Q: What does r2SCAN meta-GGA give for Ba2PbZr2O7 (I4/mmm, #139) (at 10 GPa)?
A: The calculated band gap is 3.97 eV.

Task: estimate the HSE06 hybrid DFT result for TiMoMgC (P63mc, #186) (on the lattice of TiMoInC).
Answer: calculated band gap 0.00 eV

Q: What does HSE06 hybrid DFT give for Ta5AlC2 (P-6m2, #187)?
A: The calculated band gap is 0.00 eV.

Task: estimate the DFT (PBEsol) result for Ba2Si3O8 (P21, #4) (+1.5% biaxial strain in the (001) plane).
Answer: calculated band gap 4.55 eV

Task: estimate the r2SCAN meta-GGA result for Nb3TiB2Sn2 (P3m1, #156) (on the lattice of Nb3TiC2Sn2).
Answer: calculated band gap 0.00 eV

Q: What does DFT-LDA give for NbMo3Se6Te2 (P3m1, #156) (at 6 GPa)?
A: The calculated band gap is 0.00 eV.

Q: What does GW (G₀W₀@PBE) give for MgZnO2 (R-3m)?
A: The calculated band gap is 4.52 eV.
Measurements on Mg0.5Zn0.5O (alloy) find a band gap of 4.5 eV (film).

Task: estimate the CAM-B3LYP result for hexagonal LiO.
Answer: calculated band gap 8.04 eV
Experimentally, it has an optical gap of 3.0 eV (powder, 295 K, UV/Vis diffuse reflectance).

Q: What does HSE06 hybrid DFT give for KHg4Bi3 (P4/mmm, #123)?
A: The calculated band gap is 0.00 eV.

Task: estimate the RS-DDH result for Rb2SeCl4Br2 (I4/mmm, #139).
Answer: calculated band gap 3.74 eV

Task: estimate the DFT (PBEsol) result for Be2Zn3S3Te2 (R3m, #160).
Answer: calculated band gap 0.60 eV

Task: estimate the DFT (PBEsol) result for SrInAlF6 (P312, #149).
Answer: calculated band gap 4.04 eV

Q: What does HSE06 hybrid DFT give for Pt7Cu (Fm-3m, #225) (+3% biaxial strain in the (001) plane, other dimensions held)?
A: The calculated band gap is 0.00 eV.

Q: What does HSE06 hybrid DFT give for CaPbP2O8 (C2/c, #15)?
A: The calculated band gap is 3.08 eV.

Q: What does HSE06 hybrid DFT give for Re3Fe7Ni2Pd2 (P4mm, #99) (on the lattice of Mn3Fe7Ni2Pd2)?
A: The calculated band gap is 0.00 eV.

Q: What does DFT-LDA give for Ti2NbHfSi4 (Pmmm)?
A: The calculated band gap is 0.00 eV.

Q: What does PBEsol+SOC give for Mg2Sc2Mn (I4/mmm, #139)?
A: The calculated band gap is 0.00 eV.

Q: What does PBEsol+SOC give for Sc2Ni4AlSi3 (P-4m2, #115) (on the lattice of Y2Ni4AlSi3)?
A: The calculated band gap is 0.00 eV.

Task: estimate the HSE06 hybrid DFT result for K2Cu (P6/mmm, #191).
Answer: calculated band gap 0.00 eV

Task: estimate the r2SCAN meta-GGA result for Ti2VTe4 (P-1) (+0.8% biaxial strain in the (001) plane).
Answer: calculated band gap 0.00 eV

Task: estimate the BEEF-vdW result for Pt5CuP (P4/mmm, #123).
Answer: calculated band gap 0.00 eV

Task: estimate the DFT (PBEsol) result for Ti3Nb3Pt2 (R32, #155).
Answer: calculated band gap 0.00 eV

Task: estimate the TASK result for Cs2HgSnS4 (C2, #5).
Answer: calculated band gap 2.86 eV

Q: What does HSE06 hybrid DFT give for FeCoPd4Cu10 (C2/m)?
A: The calculated band gap is 0.00 eV.

Task: estimate the r²SCAN+D3(BJ) result for C16H4F10N4 (P-1, #2).
Answer: calculated band gap 2.28 eV

Task: estimate the r2SCAN meta-GGA result for In3Se3S (R-3m, #166).
Answer: calculated band gap 0.00 eV

Task: estimate the r²SCAN+rVV10 result for La2AgGa (Fm-3m, #225) (on the lattice of La2AgSi).
Answer: calculated band gap 0.00 eV

Q: What does HSE06 hybrid DFT give for NaCuZrSe3 (Cmcm) (on the lattice of NaCuZrS3)?
A: The calculated band gap is 0.72 eV.
Experimentally, unstrained NaCuZrSe3 (Pnma) has a band gap of 1.0 eV (powder, diffuse reflectance).

Task: estimate the M11 result for HfTiSnS6 (R-3, #148) (R-3 order with 0% unlike pairs).
Answer: calculated band gap 6.22 eV

Task: estimate the r2SCAN meta-GGA result for CaCo2O3 (Cmmm).
Answer: calculated band gap 0.00 eV

Task: estimate the HSE06 hybrid DFT result for Sr2Mn2OSe2F2 (I4/mmm) (spins alternating (101) planes).
Answer: calculated band gap 2.50 eV

Q: What does TM give for C4H16Cl4FeN2 (P21/c, #14) (at 2 GPa)?
A: The calculated band gap is 0.62 eV.